| Formula | Space group | Case | Method | Remark | Result | experiment |
|---|---|---|---|---|---|---|
| Co3Pt4Cu | P4/mmm | - | GGA-PBEsol | - | net moment 0.9 μB per atom | - |
| cubic perovskite potassium niobate | - | at 8 gigapascals | r2SCAN meta-GGA | - | volume 12 Å³ per atom | KNbO3 (P4mm) at ambient pressure: volume = 12.98 Å³/atom (diffraction) |
| A15 Nb3Pt | Pm-3n | - | MACE-MPA-0 (machine-learned potential) | - | volume 18 Å³ per atom | volume = 17.13 Å³/atom (diffraction) |
| VAu | P4/mmm, no. 123 | - | optPBE-vdW | not the ground state; doubtful | elastic Debye temperature 272.2 K | - |
| gadolinium niobate (GdNbO4) | C2/c, no. 15 | +3% biaxial strain in (001), no Poisson relaxation | HSE06 hybrid DFT | doubtful: the k-points may have missed a band edge, or a crossing of bands | computed band gap 5.3 eV | GdNbO4 (C2/c): optical gap = 4.93 eV (from a fit that allows for excitons, at an unstated temperature, by diffuse reflectance, on a powder) |
| MgNa2SnTe4 | I-4, no. 82 | - | DFT-LDA | - | volume 34 Å³ per atom | - |
| ScInCS | P2/m, no. 10 | +1.5% uniaxial deformation along [001] | r2SCAN meta-GGA | - | longest distance from S to its first shell of neighbours 2.841 Å; mean transverse strain -0.384 % | - |
| C15H15N3O2 | P-1 | at 2 GPa | HISS | - | mean electron mass 2.32 electron masses | - |
| coesite (SiO2) | C2/c | +2% biaxial strain in the (100) plane | SevenNet-0 (machine-learned potential) | - | energy relative to the unstrained cell 5.911 meV/atom; mean in-plane stress, positive in tension 4.028 GPa | - |
| Ti2WPt3 | P3m1 | - | r2SCAN meta-GGA | - | spin polarisation near the Fermi level 19.65 %; largest spin moment on one atom 0.668 μB | - |
| Mg2Pt4B | Cmmm | -2% biaxial strain in the (001) plane | r2SCAN meta-GGA | - | volume 15 Å³ per atom | - |
| La3NOS2 | C2/m, no. 12 | - | GGA-PBEsol | - | energy of formation -2.4 eV per atom | - |